formula & space group & case & experiment & method & remark & result \\
\hline
SnTiPbSrO6 & No. 131 & - & - & PBE & - & E_f -2.25 eV atom⁻¹ \\
In6P5As & No. 21 & - & - & PET-MAD-S 1.6 (machine-learned potential) & - & Debye temperature Θ_D from the average sound velocity 272.2 K \\
W2TeO9 & P4/mmm & - & - & r²SCAN & - & calculated smallest direct gap 1.923 eV \\
TiSe2 & - & sheet & - & PBEsol & - & mean nearest-neighbor separation 2.534 angstrom; height difference Δz between the highest and lowest atoms 3.116 angstrom; cell length a 3.461 angstrom; mean bond length between the Ti site and its 6 nearest neighbours 2.534 angstrom \\
W2SSe3 & No. 156 & (0001) biaxial strain, ε = -1.2% & - & HSE06@PBE & - & calculated VBM–CBM gap 1.38 eV \\
CsS2O6 & R-3m & - & - & r2SCAN+D4 & without LO-TO splitting & maximum zone-center phonon frequency (no LO-TO splitting) 778 cm-1 \\
Cu & Fm-3m & - & shear modulus = 46 GPa (99.90% pure), Young's modulus = 120 GPa (293 K, soft), C11 = 168 GPa (fcc, single crystal), C12 = 122.1 GPa (single crystal, 298 K) & r²SCAN & - & average DOS within approximately ±0.2 eV of the Fermi level 0.284 states/eV per atom; average v_F 11.51 10⁵ m/s; Voigt–Reuss–Hill shear modulus 57.22 GPa; Hill-averaged Young's modulus 153.7 GPa; second-order elastic constant C11 200.6 GPa; second-order elastic constant C12 144.3 GPa \\
Bi2Te3-type In2Te3 & - & - & - & LDA & - & average DOS within approximately ±0.2 eV of the Fermi level 0.293 states/eV per atom \\
NiCoHfSi2 & No. 119 & (001) biaxial strain, ε = -0.8% & - & r²SCAN & - & average DOS within approximately ±0.2 eV of the Fermi level 0.689 states/eV per atom; E_strain 1.458 meV/atom; ⟨σ_∥⟩ (tension positive) -2.352 GPa \\
W3TeO12 & No. 25 & - & - & PBE & doubtful: it includes the strain energy of another functional's geometry & E_f -1.75 eV atom⁻¹ \\
Sb2SeTe2 & - & ultrathin sheet, under an in-plane biaxial strain of +1.5% & - & PBE+D3 & - & E_strain 3.513 meV/atom; mean in-plane 2D stress (positive = tensile) 1.187 N/m \\
In2HgAg2S5 & No. 156 & - & - & optB88-vdW & doubtful & average DOS within approximately ±0.4 eV of the Fermi level 0.384 states/eV per atom \\
RuZrPb2O6 & No. 25 & - & - & PBE & doubtful & cell volume per atom 13.9 Å^3/atom \\
TiSnSr2O6 & No. 123 & initial structure: P4mm & - & PBEsol & - & crystal density 5.752 g/cm³; mean nearest-neighbor separation 2.123 angstrom; cell length a 3.989 angstrom; lattice parameter c 7.943 angstrom; d_min(Sn–any atom) 1.995 angstrom \\
HfO2 & No. 12 & - & - & LAK & doubtful & directionally averaged hole effective mass (harmonic mean) 4.755 m₀ \\
In3AsSb2 & Imm2 & at 4 GPa & - & vdW-DF-C09 & - & lowest q = 0 optical phonon frequency ν_opt (minus sign if imaginary) 31.02 cm-1 \\
Ce2HfO6 & P-3m1 & - & - & PBEsol & - & crystal density 8.364 g/cm³; mean nearest-neighbor separation 2.229 angstrom; cell length a 3.747 angstrom; lattice parameter c 9.058 angstrom; mean bond length between the Hf site and its 2 nearest neighbours 2.113 angstrom \\
Zn2SnMg2O5 & No. 160 & - & - & PW91 & - & cell volume per atom 13.6 Å^3/atom \\
GaFeNaF6 & No. 150 & - & - & PBE+U & - & cell length a 9.014 angstrom; lattice parameter c 4.915 angstrom \\
cubic perovskite YAlO3 & Pm-3m & - & YAlO3 (perovskite, Pnma): formation enthalpy = -1813.4 kJ/mol (298 K) & AM05 & doubtful: it includes the strain energy of another functional's geometry & E_f -3.24 eV atom⁻¹ \\
ZnMg3Se4 & No. 221 & - & - & PBEsol+D3(BJ) & doubtful & average DOS within approximately ±0.2 eV of the Fermi level 0.057 states/eV per atom \\
rock salt LaS & - & - & - & PBE & - & average DOS within approximately ±0.2 eV of the Fermi level 0.588 states/eV per atom; average v_F 6.774 10⁵ m/s \\
H2CdO2 & No. 164 & (0001) biaxial strain, ε = +1% & H2CdO2 (P-3m1): band gap = 4.45 eV (nanostructure, 40 nm, optical absorption) & GW (G₀W₀@PBE) & - & calculated VBM–CBM gap 3.43 eV \\
TiVO4 & Cmmm & -3% uniaxial strain along [010], other dimensions held & - & PBE & - & magnetization M 0.17 μ_B/atom \\
wurtzite SiC & - & - & SiC (6H, P63mc): electron mass = 0.69 m_e & rev-vdW-DF2 & - & m_e* 0.35 m₀ \\
PtZrSe4 & - & ultrathin sheet & - & LDA & doubtful: the gap is so narrow that the bands may be crossed or inverted & calculated VBM–CBM gap 0.06 eV \\
NiPt4Mo2Si5 & No. 6 & - & - & PBEsol & - & E_f -0.53 eV atom⁻¹ \\
Sc2CuO3S & P-6m2 & - & - & PBEsol & - & E_f -2.20 eV atom⁻¹ \\
Zn4MgO5 & No. 119 & at a pressure of 5 GPa & - & PBEsol & - & m_e* 0.19 m₀ \\
B20 RhSi & - & - & - & r²SCAN & - & lowest q = 0 optical phonon frequency ν_opt (minus sign if imaginary) 113.2 cm-1 \\
MoWS4 & - & ultrathin sheet, under an in-plane biaxial strain of +3% & - & rev-vdW-DF2 & - & E_strain 27.32 meV/atom; mean in-plane 2D stress (positive = tensile) 4.716 N/m \\
MgCa & No. 166 & ordered variant in R-3m & - & MEAM (force field) & - & cell volume per atom 31.9 Å^3/atom \\